{"formula": "tungsten tetrachloride oxide", "sg": "I4, #79", "xc": "PBE+D3", "remark": "D3 may have made this false", "volume [Å³ per atom]": 23.7, "measured": "volume 23.94 Å³/atom (diffraction)"}
{"formula": "Nb3Se5Cl7", "sg": "P21/m", "xc": "HSEsol", "calculated least direct gap [eV]": 2.09, "measured": "band gap 1.49 eV (monoclinic, 300 K)"}
{"formula": "omega-tungsten diboride", "xc": "vdW-DF3-opt2", "elastic constant C33 [GPa]": 686, "elastic constant C44 [GPa]": 223, "elastic constant C66 [GPa]": 225}
{"formula": "1T-ZrSe2", "sg": "P-3m1", "case": "on the r2SCAN+rVV10 structure", "xc": "DD-r2SCANH with spin-orbit coupling", "calculated band gap [eV]": 0.91, "measured": "band gap 1.18 eV"}
{"formula": "zirconium tin carbide MAX phase", "xc": "SCAN", "bulk modulus [GPa]": 141}
{"formula": "gurimite (barium orthovanadate)", "xc": "revTPSS", "remark": "without LO-TO splitting", "top optical phonon [cm⁻¹]": 849}
{"formula": "tetragonal bismuthyl chloride", "sg": "P4/nmm, #129", "xc": "DFT-LDA", "highest phonon at Γ with LO-TO splitting [cm⁻¹]": 533}
{"formula": "antifluorite disodium sulfide", "sg": "Fm-3m, #225", "xc": "B3LYP", "elastic constant C33 [GPa]": 56.3, "elastic constant C44 [GPa]": 18.6, "elastic constant C66 [GPa]": 18.6, "measured": "C44 21.3 GPa (antifluorite)"}
{"formula": "spinel mercury thiochromite", "xc": "PBE0", "net moment [μB per atom]": 0.86, "measured": "saturation moment per atom 0.757 μB (spinel, 4 K)"}
{"formula": "α-aluminum oxide hydroxide", "xc": "r2SCAN0", "volume [Å³ per atom]": 7.2, "measured": "volume 7.38 Å³/atom (diffraction)"}
{"formula": "rocksalt lithium fluoride", "xc": "HSE06 hybrid DFT", "TO phonon at Γ [cm⁻¹]": 287, "measured": "zone-centre TO phonon 306 cm⁻¹ (295 K, main oscillator of two-oscillator fit, infrared reflectivity oscillator fit)"}
{"formula": "cubic dilithium sulfide", "xc": "MS2", "lattice constant a [Å]": 5.641, "measured": "a = 5.71 Å (fluorite, X-ray diffraction)"}
{"formula": "lutetium(III) nitride", "sg": "Fm-3m, #225", "xc": "HSE06 hybrid DFT", "calculated band gap [eV]": 0.91, "measured": "band gap 1.55 eV (rock-salt)"}
{"formula": "Co2Si", "sg": "Pnma", "xc": "vdW-DF2", "lattice constant a [Å]": 5.075, "lattice constant b [Å]": 3.774, "lattice constant c [Å]": 7.141, "measured": "a = 4.918, b = 3.738, c = 7.109 Å (diffraction, on the paper's own axes)"}
{"formula": "trinickel tellurate", "sg": "R3, #146", "xc": "revPBE", "longitudinal speed of sound [km/s]": 6.25, "transverse speed of sound [km/s]": 3.31, "Debye temperature [K]": 496}
{"formula": "pentatitanium trisilicide", "sg": "P63/mcm, #193", "xc": "rVV10", "lattice constant a [Å]": 7.477, "lattice constant c [Å]": 5.134, "measured": "a = 7.47 Å (hP16)"}
{"formula": "rock-salt RbCl", "sg": "Fm-3m", "xc": "HSE06+D3", "highest phonon at Γ with LO-TO splitting [cm⁻¹]": 181, "LO phonon at Γ [cm⁻¹]": 181, "measured": "zone-centre LO phonon 171 cm⁻¹"}
{"formula": "SrMn2As2", "sg": "P-3m1, #164", "xc": "optB88-vdW", "volume [Å³ per atom]": 22.2}
{"formula": "Heusler Co2TiSn", "sg": "Fm-3m, #225", "xc": "HSE06 hybrid DFT", "net moment [μB per atom]": 0.51, "measured": "saturation moment per atom 0.49 μB (full Heusler)"}
{"formula": "lithium trivanadate", "sg": "P21/m, #11", "xc": "MS2", "remark": "without LO-TO splitting", "top optical phonon [cm⁻¹]": 1058}
{"formula": "bismuthinite (Bi2S3)", "sg": "Pnma", "xc": "DFT-LDA", "elastic constant C33 [GPa]": 78.1, "elastic constant C44 [GPa]": 36.8, "elastic constant C66 [GPa]": 14.9}
{"formula": "D023 ZrAl3", "sg": "I4/mmm", "xc": "GGA-PBE", "energy of formation [eV per atom]": -0.49, "measured": "formation enthalpy -206.4 kJ/mol, or -0.5348 eV/atom (D023 tetragonal (tI16), 298 K, solution calorimetry in liquid Al)"}
{"formula": "B33 HfPt", "sg": "Cmcm", "xc": "vdW-DF-cx", "lattice constant a [Å]": 3.352, "lattice constant b [Å]": 10.246, "lattice constant c [Å]": 4.269}
{"formula": "GdCd4O(BO3)3", "sg": "Cm", "xc": "RPBE", "remark": "in its own antiferromagnetic order", "net moment [μB per atom]": 0.00}